Benchmark for RbGe3NbO9 (P-6c2)

Volume: calculated: r2SCAN meta-GGA 15.81 Å³/atom; HSE06 hybrid DFT 15.91 Å³/atom; r2SCAN+rVV10 15.59 Å³/atom | experiment: 15.52 Å³/atom (diffraction)
Highest zone-center phonon (calculated without LO-TO splitting): calculated: r2SCAN meta-GGA 976 cm⁻¹ | experiment: 990 cm⁻¹ (powder, Raman)